Computed values

Sn₂GeSi₃N₈ [Imm2], Ga_Si (4-fold site), 1-in-6 replacement; PBE; lattice parameter a 5.935 angstrom; b 5.989 angstrom; c-axis length 8.387 angstrom; average nearest-neighbor distance at the 4-coordinate dopant site 2.005 angstrom; volume change per atom 2.187 %
ZrSSe [P3m1], Cl substituting for Se, 1 in 9; PBE+D3(BJ); lattice parameter a 3.667 angstrom; c-axis length 5.916 angstrom; average nearest-neighbor distance at the 3-coordinate dopant site 2.696 angstrom; volume change per atom -0.524 %
FeCo5 [P-6m2]; PBEsol; lattice parameter a 2.455 angstrom; c-axis length 12.05 angstrom; calculated density 9.259 g cm⁻³; average nearest-neighbor distance 2.437 angstrom; closest atom–atom distance 2.432 angstrom
GeBiSbTe₄ [P2/m]; rev-vdW-DF2; lattice parameter a 7.499 angstrom; b 4.324 angstrom; c-axis length 13.98 angstrom; calculated density 6.804 g cm⁻³; average nearest-neighbor distance 3.016 angstrom; conventional unit cell angle β 100.2 degrees
Nb₂Ta₂TiHfC₆ [P3m1], W_Hf, 1-in-4 replacement; PBEsol; lattice parameter a 3.139 angstrom; c-axis length 15.34 angstrom; average nearest-neighbor distance at the 6-coordinate dopant site 2.215 angstrom; volume change per atom -0.810 %
TiSi2, (001) film, about 11 Å thick; PBEsol; lattice parameter a 4.764 angstrom; b 8.179 angstrom; average nearest-neighbor distance 2.515 angstrom; geometric thickness (center to center of the outermost atoms) 8.529 angstrom
PtTiSi₂ [Pm], Ag_Pt (site 2 of 4), 1-in-8 replacement; PBEsol; lattice parameter a 5.601 angstrom; b 3.381 angstrom; c-axis length 12.88 angstrom; average nearest-neighbor distance at the 10-coordinate dopant site 2.725 angstrom; volume change per atom 0.565 %
MoTaSe₂Te₂ [P1], Cl_Se (site 3 of 4), 1-in-8 replacement; PBE+D3(BJ); lattice parameter a 3.447 angstrom; b 5.967 angstrom; c-axis length 13.57 angstrom; average nearest-neighbor distance at the 3-coordinate dopant site 2.516 angstrom; volume change per atom 0.000 %
half-Heusler lanthanum platinum bismuthide; r2SCAN; lattice parameter a 6.938 angstrom [measured: a = 6.867 Å]
cubic germanium telluride; PBE; lattice parameter a 6.007 angstrom; calculated density 6.136 g cm⁻³; average nearest-neighbor distance 3.004 angstrom; average distance from Te to its 6 nearest neighbors 3.004 angstrom [measured: a = 6.01 Å (β, rock-salt, high-temperature phase, stable above 630-700 K), density 6.14 g/cm³ (halite)]
PbSn₃Co₄Nb₄ [P-43m], As_Sn, 1-in-6 replacement; PBEsol; lattice parameter a 5.883 angstrom; average nearest-neighbor distance at the 4-coordinate dopant site 2.443 angstrom; volume change per atom -1.507 %
AlTaTe4 [P2/m]; PBE+D3(BJ); lattice parameter a 6.381 angstrom; b 3.707 angstrom; c-axis length 6.869 angstrom; calculated density 7.342 g cm⁻³; average nearest-neighbor distance 2.761 angstrom; conventional unit cell angle β 90.56 degrees
MoZrTe₈ [P422]; PBEsol; lattice parameter a 6.464 angstrom; c-axis length 6.890 angstrom; calculated density 6.967 g cm⁻³; average nearest-neighbor distance 2.843 angstrom; average distance from Mo to its 8 nearest neighbors 2.831 angstrom
LiGe [I41/amd], Si substituting for Ge (site 1 of 2), 16.7% Si; PBEsol; lattice parameter a 3.993 angstrom; c-axis length 22.77 angstrom; average nearest-neighbor distance at the 12-coordinate dopant site 2.745 angstrom; volume change per atom -1.569 %
MoW₃Se₄Te₄ [Pm], Ta_W (next to 4 Se, 2 Te and 2 W), 1-in-6 replacement; r2SCAN+rVV10; lattice parameter a 6.137 angstrom; b 3.406 angstrom; c-axis length 14.06 angstrom; average nearest-neighbor distance at the 8-coordinate dopant site 2.715 angstrom; volume change per atom -0.694 %
Cd₆S₅Se [P3m1], As_S (site 5 of 5), 6.67% As doping; PBEsol; lattice parameter a 4.161 angstrom; c-axis length 20.44 angstrom; average nearest-neighbor distance at the 4-coordinate dopant site 2.574 angstrom; volume change per atom 0.665 %